Simulation summary

rhombohedral Eu2PBr (R-3m), uniaxially strained by -1% along [11-20] by GGA-PBEsol → lattice parameter c 20.98 Å, crystal density 6.518 g/cc, average nearest-neighbor distance 2.917 Å, shortest Br–X distance (X in the first shell) 3.112 Å, maximum first-shell bond length around bromine 3.118 Å, mean ε_trans 0.282 % [expt.: unstrained Eu2PBr (anti-NaFeO2 type, R-3m): a = 4.385, c = 21.9 Å]
CaCu5-type YCo5, uniaxially strained by -2% along [11-20] by GGA-PBEsol → lattice parameter c 3.910 Å, crystal density 8.155 g/cc, average nearest-neighbor distance 2.448 Å, shortest Co–X distance (X in the first shell) 2.366 Å, maximum first-shell bond length around cobalt 2.426 Å, mean ε_trans 0.707 % [expt.: unstrained YCo5 (CaCu5-type hexagonal, P6/mmm): a = 4.945, c = 3.968 Å (powder, 290 K, neutron diffraction); unstrained YCo5 (P6/mmm): density = 7.6 g/cm³ (X-ray density)]
tetragonal Mn4Co5 (I4/mmm), uniaxially strained by +2.4% along [100] by r²SCAN → lattice parameter c 2.853 Å, crystal density 7.747 g/cc, average nearest-neighbor distance 2.439 Å, shortest Co–X distance (X in the first shell) 2.429 Å, maximum first-shell bond length around cobalt 2.576 Å, mean ε_trans -0.796 %
TiFe2Al (P4/mmm), -0.75% biaxial strain in the (100) plane by GGA-PBEsol → lattice parameter c 5.676 Å, crystal density 6.529 g/cc, average nearest-neighbor distance 2.487 Å, shortest Fe–X distance (X in the first shell) 2.486 Å, maximum first-shell bond length around iron 2.491 Å, out-of-plane strain normal to (100) 0.595 %